DFT results

Cu2ZnSiSTe3 in Cm, point defect Hg(Zn), 1 in 4 by HSE06 -> calculated widest gap near the Fermi level 1.079 eV, calculated gap between filled and empty levels 1.079 eV
Pd2Al in Pnma, Zn substituting for Al, 1 in 8 by PBEsol -> substitution energy 1.12 eV
(010) NiSnSb surface in Pmn21, 10.9 Å film by mBEEF -> work function 4.59 eV
(10-10) Zr3Pt2AuAl3 surface in P-62m, 17.7 Å film by r2SCAN+SOC -> surface energy 2.11 J/m²
Na2TiF6 in P-31m by LDA -> shear modulus (Hill average) 26.98 GPa, Young's modulus (Hill average) 70.77 GPa, elastic constant C11 87.12 GPa, elastic constant C12 42.63 GPa, elastic constant C13 52.86 GPa, elastic constant C33 95.94 GPa
(100) BeAg2SnS4 surface in I-42m, 7.9 Å film by r2SCAN -> calculated smallest direct gap 1.073 eV
(110) NbW2Ge2Si4 surface in I4mm, 9.2 Å film by HISS (remark: doubtful: it includes the strain energy of another functional's geometry) -> surface energy 2.43 J/m²
Ag2AlF5 in Immm, (100) surface, 9.2 Å film by PBEsol -> surface energy 0.56 J/m²
Pt2Cu, thin (0001)-oriented layer, about 13 Å thick, with Pd for the outermost Pt by MS0 -> work function 5.11 eV
chalcopyrite AgInTe2 by PET-MAD-S 1.6+D3(BJ) (machine-learned potential) -> volume 33.4 Å³ per atom [experimental value: volume 33.02 Å³/atom (diffraction)]
ZrAu2Al in Fm-3m, point defect Hf(Zr), 1 in 8 by PBEsol -> substitution energy 0.17 eV
IrInO4 in I41md by PBEsol -> lowest optical phonon at the zone centre (negative if imaginary) 96.87 cm⁻¹
(100) InGaNSb surface in Pmn21, 9.6 Å film by HSE06 -> electron affinity 4.13 eV
CuGe2P3 in Imm2, point defect P(i)^{×}, 30-atom cell, from the pure elements by r2SCAN -> formation energy 3.12 eV
Si8CGe7 in Cm, neutral Si vacancy (site 5 of 6), 32-atom cell by r2SCAN (remark: doubtful: a label or description may not fit the structure that was computed) -> mean outward shift of the defect site's first shell of neighbours 0.379 Å
LaHg2Zn in Fm-3m, Sn substituting for Zn, 1 in 8 by PBEsol -> density of states within about 0.4 eV of the Fermi level 0.435 states/eV per atom